CsCl-type CsI (space group Pm-3m)
functional: HSE06, corrected for spin-orbit coupling
calculated least direct gap: 4.46 eV
experimental value: band gap = 6.4 eV (B2 (CsCl type), at zero pressure)

3C-GaP
functional: B3LYP
elastic constant C33: 132 GPa
elastic constant C44: 70.1 GPa
elastic constant C66: 70.1 GPa
experimental value: C44 = 70.47 GPa (single crystal, 300 K)

YAu3 (space group Pmmn)
functional: r2SCAN+rVV10
lattice constant a: 4.988 Å
lattice constant b: 6.129 Å
lattice constant c: 5.096 Å

CeOs4P12 (space group Im-3)
functional: rVV10
lattice constant a: 8.204 Å
experimental value: a = 8.063 Å (X-ray diffraction)

AuIn2 (space group Fm-3m)
functional: vdW-DF3-opt2
bulk modulus: 60 GPa

alpha-Li2IrO3
functional: vdW-DF-cx
net moment: 0.16 μB/atom

D022 TaAl3 (space group I4/mmm)
functional: LDA
volume: 15.2 Å³/atom
experimental value: volume = 15.75 Å³/atom (293 K, diffraction)

Ag2MoO4 (space group Fd-3m), on the r2SCAN structure
functional: CAM-B3LYP
calculated band gap: 6.77 eV
experimental value: optical gap = 3.38 eV (the highest of five samples, the lowest being 3.30 eV, at an unstated temperature, by diffuse reflectance, on a powder)

ScAlO3 perovskite
functional: PBE
energy of formation: -3.23 eV/atom

HoMnO3 (space group P63cm)
functional: SCAN
remark: 4f moments left out
net moment: 0.27 μB/atom

CsCl-type CsAu
functional: PBE
energy of formation: -0.32 eV/atom

trirutile CoSb2O6
functional: vdW-DF2
energy of formation: -1.37 eV/atom

Tl6SI4 (space group P4/mnc)
functional: revTPSS
volume: 37.7 Å³/atom
experimental value: volume = 36.69 Å³/atom (293 K, diffraction)

SiI4 (space group Pa-3)
functional: r²SCAN
volume: 46.4 Å³/atom
experimental value: volume = 42.98 Å³/atom (diffraction)

fcc Ca
functional: PBE+D3
longitudinal speed of sound: 4.13 km/s
transverse speed of sound: 2.18 km/s
Debye temperature: 206 K
experimental value: longitudinal speed of sound = 4.39 km/s, transverse speed of sound = 2210 m/s (α (Cu type, fcc)), Debye temperature = 230 K (fcc, 298 K, calorimetric)

scheelite-type PbWO4 (space group I41/a)
functional: PBE0
volume: 15.2 Å³/atom
experimental value: volume = 14.91 Å³/atom (1 K, diffraction)

KBH4 (space group P42/nmc)
functional: revTPSS
volume: 12.3 Å³/atom
experimental value: volume = 12.01 Å³/atom (diffraction)

γ-Si3N4
functional: r2SCAN0
volume: 8.1 Å³/atom
experimental value: Si3N4 (P63/m): volume = 10.42 Å³/atom (diffraction)

wurtzite InN (space group P63mc)
functional: PET-MAD (a learned potential that was trained on r2SCAN), at its own relaxed structure and not DFT's
volume: 15.6 Å³/atom
experimental value: volume = 15.39 Å³/atom (diffraction)

BaFe12O19 (space group P63/mmc)
functional: r2SCAN0
net moment: 0.62 μB/atom
experimental value: saturation moment per atom = 0.625 μB (M-type hexaferrite, magnetoplumbite)

ZnTa2O6 (space group P42/mnm)
functional: B3LYP
volume: 11.8 Å³/atom
experimental value: ZnTa2O6 (Pbcn): volume = 11.32 Å³/atom (diffraction)

L12 FeNi3
functional: r2SCAN+D4
lattice constant a: 3.504 Å
experimental value: a = 3.545 Å (AuCu3 I type (L1_2))

V5Ge3 (space group I4/mcm)
functional: revTPSS
spin moment of V: 0.00 μB

Na2In2GeSe6 (space group Cc)
functional: r²SCAN
lattice constant a: 12.720 Å
lattice constant b: 8.252 Å
lattice constant c: 12.938 Å
cell angle β: 108.58 degrees

BiTaO4 (space group Pnna), on the r2SCAN structure
functional: G0W0 and the Bethe-Salpeter equation, for the lowest exciton, which may be dark or indirect
calculated optical gap: 4.29 eV
experimental value: BiTaO4 (P-1): band gap = 3.06 eV (powder, UV-vis diffuse reflectance)

sillenite Bi12SiO20, on the r2SCAN structure
functional: DD-r2SCANH with spin-orbit coupling
calculated least direct gap: 3.98 eV

Ca3Cr2Si3O12 (space group Ia-3d)
functional: SCAN
bulk modulus: 164 GPa
experimental value: bulk modulus = 164.2 GPa (polycrystal, 300 K, X-ray compression)

full-Heusler Ru2TiSi
functional: LAK
energy of formation: -0.97 eV/atom

rhombohedral Bi2Se3 (space group R-3m)
functional: r2SCAN+D4
energy of formation: -0.44 eV/atom
experimental value: formation enthalpy = -33.9 kcal/mol (298 K, free-energy function of solid estimated, Knudsen effusion)

Cs2AgBiCl6 double perovskite (space group Fm-3m)
functional: r2SCANh
volume: 31.6 Å³/atom
experimental value: volume = 31.43 Å³/atom (293 K, diffraction)

Yb2Ti2O7 (space group Fd-3m)
functional: LAK
energy of formation: -3.48 eV/atom

NH4Cl (space group P-43m)
functional: r²SCAN
lattice constant a: 3.832 Å